AlAuK2I6 (P4/mmm, #123), at 4 gigapascals by WC => average volume per atom 33 Å³/atom
CrCdCuF6 (P-31c, #163) by PBE+U => average volume per atom 14 Å³/atom
indium monoantimonide (Pmmn, #59) by GGA-PBEsol => average volume per atom 27 Å³/atom; vs lab value: InSb (F-43m): volume = 34.12 Å³/atom (diffraction)
Hf3Nb4 (Fmm2), -1% uniaxial strain along [010] by GGA-PBE => average volume per atom 20 Å³/atom
HfZrTi2Si8 (Amm2), +2% biaxial strain in the (001) plane by r²SCAN => average volume per atom 16 Å³/atom
fluorite-type cobalt disilicide, biaxially strained by -2.25% in the (110) plane by PET-MAD-S 1.6 (machine-learned potential) => average volume per atom 12 Å³/atom; vs lab value: unstrained CoSi2 (Fm-3m): volume = 12.87 Å³/atom (diffraction)
PbSi4Ge5 (I-4m2, #119) by GGA-PBE => average volume per atom 24 Å³/atom
A15 V3Si (Pm-3n) by AM05 => average volume per atom 13 Å³/atom; vs lab value: volume = 13.30 Å³/atom (diffraction)
Ti4CoAl7 (Imm2), -4.5% biaxial strain in the (001) plane by GGA-PBE => average volume per atom 14 Å³/atom
TaSbO5 (Pm, #6) by SevenNet-l3i5 (machine-learned potential) (remark: doubtful) => average volume per atom 14 Å³/atom
orthorhombic chromium(III) vanadate (Cmcm, #63) by DFT-LDA => average volume per atom 11 Å³/atom; vs lab value: volume = 11.38 Å³/atom (diffraction)
MoNb5N6 (P-6m2, #187), biaxially strained by -1% in the (0001) plane by CHGNet 0.3.0 (machine-learned potential) => average volume per atom 11 Å³/atom
Hg3S2Te (P3m1, #156) by r²SCAN => average volume per atom 29 Å³/atom
VInS2Se2 (P-6m2, #187) by PBE+D3(BJ) => average volume per atom 20 Å³/atom
Ni4Ge3Si3 (P-6m2) by GGA-PBE => average volume per atom 14 Å³/atom
ordered Hg0.5Zn0.5Te (P3m1, #156) by SCAN => average volume per atom 31 Å³/atom
Ti2WHf2C5 (R3m, #160) by GGA-PBEsol => average volume per atom 11 Å³/atom
CaCdMg2S4 (Cm, #8) by GGA-PBEsol => average volume per atom 25 Å³/atom
ScLa3O6 (Cm, #8) by DFT-LDA => average volume per atom 15 Å³/atom
HfMg7 (Fm-3m, #225) by MACE-MPA-0 (machine-learned potential) => average volume per atom 23 Å³/atom
Hg2ZnTe3 (Imm2) by r²SCAN => average volume per atom 33 Å³/atom
ordered Hf0.5Zr0.5S2 (P-4m2, #115) by GGA-PBEsol => average volume per atom 20 Å³/atom
ordered Cd0.5Zn0.5S0.5Se0.5 (Pmm2, #25), +1.2% uniaxial strain parallel to [010] by CHGNet 0.3.0 (machine-learned potential) => average volume per atom 25 Å³/atom
GaSrGeH (P3m1, #156) by GGA-PBE => average volume per atom 20 Å³/atom